| crystal | symmetry | case | theory | remark | volume [Å³ per atom] | measured |
|---|---|---|---|---|---|---|
| Li2Ba2AsBi | Amm2, No. 38 | - | PET-OMAD-S (machine-learned potential) | - | 29.4 | - |
| TiPdAu6 | C2/m, No. 12 | uniaxial [100] strain of +1% | r²SCAN | - | 16.9 | - |
| Ba2Cu2Cd2Te5 | P1, No. 1 | under an applied pressure of 0.5 GPa | PET-OMAD-S (machine-learned potential) | - | 30.0 | - |
| Al4N2PAs | R3m, No. 160 | under biaxial strain of +3.6% in the (11-20) plane | GGA-PBEsol | - | 16.0 | - |
| Y3Cu4As4 | Immm, No. 71 | - | r2SCAN+rVV10 | - | 18.1 | - |
| In5AlSb6 | Pm, No. 6 | - | PET-MAD-S 1.6 (machine-learned potential) | - | 34.0 | - |
| Pb2CoPO6 | Fm-3m | - | GGA-PBEsol | - | 10.8 | - |
| HfCo5 | Cmmm, No. 65 | - | GGA-PBEsol | - | 11.7 | - |
| Co5AgCu | I4mm, No. 107 | - | r²SCAN | - | 12.0 | - |
| Ni4Cu5Sn3 | P3m1, No. 156 | under biaxial strain of +0.5% in the (11-20) plane | PET-OMat-S (machine-learned potential) | - | 13.8 | - |
| C26H18N4Ni | Cmc21, No. 36 | under an applied pressure of 1.5 GPa | r2SCAN+rVV10 | - | 8.4 | C26H18N4Ni (Cmc21) at ambient pressure: volume 9.38 Å³/atom (150 K, diffraction) |
| ScTi3Bi2P2 | P-3m1, No. 164 | P3m1 chemical order, 2% hetero-pairs | GGA-PBEsol | - | 19.1 | - |
| MnAg4Sn | R3m | - | r²SCAN | - | 19.2 | - |
| MoSn2SSe5 | P3m1, No. 156 | - | r2SCAN+rVV10 | - | 23.9 | - |
| VFeNi4 | Cmmm, No. 65 | - | r²SCAN | doubtful | 11.0 | - |
| Ga3Al2AsNP3 | C2221, No. 20 | under biaxial strain of +0.5% in the (001) plane | r²SCAN | - | 18.5 | - |
| SrZn2Sb2 | P-3m1, No. 164 | uniaxial [1-100] strain of +1.2% | GGA-PBEsol | - | 26.6 | unstrained SrZn2Sb2 (P-3m1): volume 27.06 Å³/atom (diffraction) |
| Mo3NbAl2N2 | P3m1, No. 156 | - | GGA-PBEsol | - | 12.9 | - |
| CoPt2 | I41/amd, No. 141 | in the ferromagnetic phase | GGA-PBEsol | - | 13.7 | - |
| InRuNi2C | P4/mmm | - | HSE | - | 12.0 | - |
| CeNiMg | P-62m, No. 189 | - | SevenNet-l3i5 (machine-learned potential) | - | 20.6 | - |
| Hg2Zn2S3Te | R3m, No. 160 | - | r²SCAN | - | 24.7 | - |
| V2Mn4GeSi | P4/mmm, No. 123 | - | PET-OMat-S (machine-learned potential) | - | 11.8 | - |
| Mn2Cr3GaS8 | R-3m, No. 166 | - | HISS | not the ground state | 18.8 | - |
| RaAg2SiS4 | I222, No. 23 | - | PET-MAD-S 1.6 (machine-learned potential) | doubtful: it relaxed to a cell whose proportions differ from the given one's by over 8% | 24.2 | - |
| CsInMo2O8 | P-3m1, No. 164 | uniaxial [11-20] strain of +1.2% | GGA-PBEsol | - | 20.1 | - |
| Ag6InSb | I4/mmm, No. 139 | - | SevenNet-0 (machine-learned potential) | - | 20.2 | - |
| Ga6NP5 | P3m1, No. 156 | under biaxial strain of +0.5% in the (0001) plane | r²SCAN | - | 18.9 | - |
| CdZnSe2 | P3m1, No. 156 | - | Stillinger-Weber (force field) | - | 25.1 | - |
| C34H42N6NiS4 | P-1, No. 2 | under an applied pressure of 1 GPa | LDA | doubtful: the cell isn't fully relaxed | 8.6 | C34H42N6NiS4 (P-1) at ambient pressure: volume 10.96 Å³/atom (296 K, diffraction) |
| Co3RuNi4Si4 | P-1, No. 2 | under biaxial strain of -1% in the (100) plane | MACE-MPA-0 (machine-learned potential) | - | 11.1 | - |
| TaCo2 | Fd-3m, No. 227 | - | r²SCAN | doubtful | 12.8 | volume 12.59 Å³/atom (diffraction) |